Simulation summary

NiAs-type PtSb, +2% biaxial strain in the (0001) plane by SCAN => mean atomic volume 20.9 Å³/atom [experiment: unstrained PtSb (P63/mmc): volume = 20.20 Å³/atom (diffraction)]
Mg2ZnO3 [P-3m1], -1.5% uniaxial strain along [0001] by DFT (r2SCAN) => calculated band-gap energy 3.99 eV
Ge<sub>7</sub>Si<sub>9</sub> [Pm, #6], +2.4% biaxial strain in the (010) plane by DFT-PBEsol => calculated direct gap E<sub>g</sub>,dir 0.275 eV
InGaBN<sub>3</sub> [Cm, #8] by DFT-PBEsol => calculated direct gap E<sub>g</sub>,dir 1.245 eV
Fe2PtPd [Pmmm], on the lattice of Fe2PtNi by DFT-PBEsol => D(E) averaged from about 0.2 eV below to about 0.2 eV above E<sub>F</sub> 0.597 states/eV per atom, mean Fermi speed 4.738 10⁵ m/s, spin polarization P close to the Fermi level -30.63 %, maximum atom-resolved spin moment 2.773 Bohr magnetons
NbMoSe<sub>4</sub> [P-6m2, #187], -1.5% biaxial strain in the (0001) plane by rev-vdW-DF2 => strain along the (0001) plane normal 0.684 %
Ni<sub>3</sub>Ag<sub>3</sub>Sn<sub>2</sub> [P4mm, #99], at 10 GPa by DFT-PBE => mean atomic volume 15.0 Å³/atom
SiGe [I-4m2] by LDA (VWN) => D(E) averaged from about 0.2 eV below to about 0.2 eV above E<sub>F</sub> 0.363 states/eV per atom, mean Fermi speed 13.26 10⁵ m/s
HfZrGe2O8 [I-4], +2% biaxial strain in the (001) plane, other dimensions held by DFT-PBE => mean in-plane stress (negative in compression) 9.975 GPa
Li<sub>2</sub>Mn<sub>3</sub>C<sub>2</sub> [Pbam, #55] by DFT-PBE => mean atomic volume 9.1 Å³/atom
InAlN2 [R-3m], +1% biaxial strain in the (0001) plane, other dimensions held by DFT-PBEsol (remark: without LO-TO splitting) => maximum zone-center phonon frequency (no LO-TO splitting) 590 cm-1
zincblende gallium arsenide, +1.5% biaxial strain in the (110) plane by DFT-PBE (remark: without LO-TO splitting) => maximum zone-center phonon frequency (no LO-TO splitting) 247 cm-1 [experiment: unstrained GaAs (F-43m): highest zone-centre phonon = 267.5 cm⁻¹ (zone-centre TO phonon)]